formula, space group, system, functional, remark, result, measured
Hf5Ti5Nb2, Pm, 1 + 1 superlattice, PET-OMAD-S (machine-learned potential), doubtful: it relaxed to a cell whose proportions differ from the given one's by over 8%, volume 19 Å³ per atom, -
Sb2Se2Te, -, nanosheet, HSE06@PBE, doubtful, electron affinity 4.0 eV, -
anti-ThCr2Si2-type BiLa2O2, -, -, MS2, doubtful, density of states within about 0.4 eV of the Fermi level 0.158 states/eV per atom, -
tetragonal NbW, "P4/nmm, #129", "SL with (m, n) = (2, 2)", PBE+SOC, -, theoretical band gap 0.0 eV, -
ordered In0.5Ga0.5S, -, "nanosheet, bilayer, parallel stacking, S over Ga", HSE06@PBE, -, theoretical smallest direct gap 2.261 eV, -
half-Heusler HfPdSn, F-43m, -, PET-OMat-S (machine-learned potential), -, volume 21 Å³ per atom, volume = 20.83 Å³/atom (diffraction)
BiSbSeTe2, -, "sheet, two layers, parallel, Te over Te", HSE06, -, theoretical smallest direct gap 1.064 eV, -
tetragonal CrS4V, "I-4, #82", "SL with (m, n) = (1, 1)", MACE-MPA-0 (machine-learned potential), -, volume 24 Å³ per atom, -
In2Te3, -, sheet, PBEsol+D3, -, work function 5.3 eV, -
DyPtBi, F-43m, -, PBE, -, largest spin moment on one atom 4.666 μB, -
SSeTi, -, "nanosheet, bilayer, 180° twist, S on top of Se", LDA, -, work function 5.7 eV, -
SbScSe2Te, -, nanosheet, MACE-MPA-0+D3(BJ) (machine-learned potential), -, formation energy -0.7 eV per atom, -